Ba1 In1 Sn1 Zn2 (P4/nmm, No. 129), (100) face, 4.6 Å film
functional: HISS
work function: 3.5 eV

Pt2 W1 (Cmcm, No. 63), (001) face, 9.0 Å film
functional: WC
work function: 5.4 eV

fcc Pd, (111) face, 4.5 Å film
functional: r2SCAN+rVV10
work function: 5.3 eV
lab value: work function = 5.55 eV ((111) face)

Ba1 Cu1 Ir1 (C2/m, No. 12), (100) face, 21.2 Å film
functional: MS1
work function: 2.3 eV

Rh4Pd, (001) film, about 14 Å thick ({110} on the underlying cubic axes), with Pt for the outermost Rh
functional: HSE06
work function: 5.4 eV

Hf2TiSe4Te2 (C2/m), sheet, 2 layers
functional: MS0
work function: 5.1 eV

Ag1 In2 Ni2 (P3m1, No. 156), (11-20) face, 4.3 Å film
functional: PBEsol
work function: 4.4 eV

Ba1 Ga1 Sb3 Sn1 (P21/m, No. 11), (010) face, 6.7 Å film
functional: PBEsol
work function: 4.1 eV

CuSn2 (Pnma), (001) surface, 5.9 Å film
functional: HISS+SOC
work function: 4.5 eV

Al1 C1 Cr1 Ta1 (P-6m2, No. 187), (11-20) face, 7.4 Å film
functional: HSE06
work function: 3.8 eV

Mn3Rh2Pt (P-3m1), (10-10) surface, 11.1 Å film
functional: HSE06
work function: 4.2 eV

Al3 Au1 Ru2, (110) slab, about 11 Å thick (on the ordered crystal's own axes)
functional: HSE06
remark: doubtful
work function: 4.8 eV

Mn2 S6 Ta1 (C2/m, No. 12), free-standing 2D crystal, 1 layer
functional: r2SCAN
work function: 5.3 eV

delta′-Ti2N (I41/amd, No. 141), (101) face, 11.2 Å film
functional: HISS
work function: 2.7 eV

Au1 Ba1 Mg1 (P4/nmm, No. 129), (101) face, 11.9 Å film
functional: HSE06
work function: 3.3 eV

In4 Pt1 (P4/nbm, No. 125), (101) face, 8.5 Å film
functional: PBEsol
work function: 4.2 eV